Computed values

NiCo5HfGe6 (Cmm2, no. 35), under an applied pressure of 15 GPa / r2SCAN (remark: doubtful: the cells may be in different spin or electronic states, so their differences needn't come from the stated change) / volume strain ε_V -7.645 %
SnInAu4 (R3, no. 146) / PBEsol / electronic DOS in a window of about ±0.2 eV centered on the Fermi energy 0.295 states/eV per atom
ordered Ba0.5Ca0.5TiO3 (P4/mmm, no. 123), +2% [001] uniaxial strain / PBE / average volume per atom 12.5 Å³/atom
α-MoTe2 / r2SCAN+rVV10 / average electron effective mass 0.51 mₑ
CuAlTi2O6 (R3), +2.4% biaxial strain in the (0001) plane, other dimensions held / HSEsol / calculated minimum direct band gap 2.268 eV
Rh2S3 (R-3c, no. 167) / HSE06@PBE / calculated minimum direct band gap 1.335 eV [expt.: Rh2S3 (Pbcn): band gap = 0.8 eV (300 K, thermal activation)]
ordered Mg0.5Hg0.5Se (P3m1, no. 156) / r2SCAN+D4 / elastic stiffness coefficient c33 81.36 GPa / elastic stiffness coefficient c44 12.42 GPa / ν (Hill average) 0.368 / longitudinal wave velocity of the polycrystalline aggregate 3.505 km/s / transverse sound velocity v_t of the polycrystalline aggregate 1.600 km/s / elastic-constant Debye temperature T_D 177.6 K
Mn3Al (I4/mmm), +2% biaxial strain in the (001) plane, other dimensions held / PBEsol / average nearest-neighbor distance ⟨d_NN⟩ 2.559 Å / d_min(Al–first shell) 2.559 Å / longest Al–X distance (X = first-shell neighbor) 2.706 Å
TaScCl8 (P2, no. 3) / PW91 (remark: doubtful: it includes the strain energy of another functional's geometry) / enthalpy of formation -1.67 eV/atom
CV2 (P-3m1, no. 164), +2.25% (0001) biaxial strain / GFN1-xTB (tight binding) / lowest ω_opt(Γ) (< 0 if imaginary) 144.7 cm⁻¹
Ag5Ba (P6/mmm, no. 191) / PBE / enthalpy of formation -0.09 eV/atom
Ru2GeSi (Fm-3m) / SevenNet-l3i5 (machine-learned potential) / bulk elastic modulus 248 GPa